DFT results

Formula & Symmetry & Case & Method & Remark & Computed bandgap [eV] & experiment \\
\hline
chalcopyrite zinc germanium diarsenide & I-42d, tetragonal & uniaxially strained by -3% along [100], zero transverse strain & GW (G₀W₀@HSE06) & - & 1.45 & unstrained ZnGeAs2 (I-42d): band gap 1.15 eV \\
ZrSnTe & P4/nmm & - & AM05 & - & 0.00 & - \\
ZrTi$_2$GeO$_8$ & I-4, tetragonal & - & HSE06 & - & 4.12 & - \\
Pb$_5$S$_4$Te & R-3m, rhombohedral & - & HSE06 & - & 0.89 & - \\
RhPt$_4$Al$_5$ & P4/m, tetragonal & - & TM & - & 0.00 & - \\
BiAlO3 & R-3 & on the lattice of BiGaO3 & DD-r2SCANH & - & 5.06 & - \\
Ba2CoSi & R3m & - & HSE06 & - & 0.00 & - \\
V$_5$Ru & Cmmm, orthorhombic & +1.5% (100) biaxial strain & HSE06 & - & 0.00 & - \\
NaAgHgGeSSe3 & P1 & -2% biaxial strain in the (010) plane & DSH+SOC & - & 1.56 & - \\
MgGeAs2 & Pna21 & - & r2SCAN+rVV10 & - & 1.25 & - \\
CdHg3O4 & Pm & +2% biaxial strain in the (010) plane, other dimensions held & HSEsol+SOC & - & 1.31 & - \\
CsVN$_2$ & Fd-3m, cubic & - & OFR2 & - & 0.63 & - \\
InGaSe2I2 & Cm & +0.75% biaxial strain in the (010) plane & HSE06+D3(BJ) & - & 2.02 & - \\
rhombohedral perovskite potassium metaniobate & - & +1% uniaxial deformation along [1-100] & DSH & doubtful: the cells may differ in a second way, such as a distortion that only some of them made, so their differences needn't come from the stated change & 4.48 & - \\
KScSe$_2$ & P-3m1, trigonal & - & PBEsol & - & 1.28 & - \\
Ba2ScAsO6 & Fm-3m & - & AM05 & - & 2.64 & - \\